Computed values

GGA-PBE gives Bi1 Cl1 O2 Pb1 in Cmcm (-3% biaxial strain in the (100) plane) an E(ε) − E(0) of 12.85 meV atom⁻¹ and an average in-plane stress (σ_xx + σ_yy)/2 (tensile > 0) of -3.508 GPa.
PET-OMAD-S+D3(BJ) (machine-learned potential) gives Ge1 N2 Zn1 in R3m (-2% uniaxial strain along [0001]) an E(ε) − E(0) of 4.131 meV atom⁻¹ and a σ (uniaxial, tension positive) of -5.755 GPa.
LDA+U predicts that Mg3 Ni1 O4 in Pm-3m (remark: not the ground state; doubtful) has a magnetization M of 0.25 μB per atom.
GGA-PBE predicts that SbAlP2 in R3m (remark: without LO-TO splitting) has a highest phonon wavenumber at q = 0 (without LO–TO splitting) of 471 cm^-1.
GGA-PBE predicts that Ga1 In1 O3 in R-3c has a lattice parameter along the a axis of 5.390 Å, a lattice parameter c of 13.41 Å, a mass per unit volume of 6.869 g cm⁻³ and a ⟨d_NN⟩ of 2.025 Å.
optB88-vdW gives Al3 Lu1 O6 in R3 a m_e* of 0.39 m_0.
GGA-PBEsol predicts that Ga1 Os2 P1 in P21 has a formation enthalpy of -0.12 eV per atom.
mBJ predicts that Sn4GeSiO8 in P3m1 has a calculated direct band gap of 1.936 eV.
PET-MAD-S 1.6 (machine-learned potential) gives Mo4 Nb1 in Fmmm a formation enthalpy of -0.03 eV per atom.
GGA-PBEsol predicts that InSc3O6 in Cm (+3.6% biaxial strain in the (010) plane) has a calculated direct band gap of 3.213 eV.
PET-MAD-S 1.6 (machine-learned potential) gives Cd3ZnS2Se2 in Pm (-0.75% uniaxial strain along [010]) an average volume per atom of 25.4 Å³/atom.
HSE predicts that Bi1 Cu3 S3 in P212121 (-3.6% biaxial strain in the (100) plane) has a calculated direct band gap of 1.239 eV. Experimentally, Bi1 Cu3 S3 (P212121) has a smallest direct gap of 1.18 eV (film, 80 K, optical absorption onset).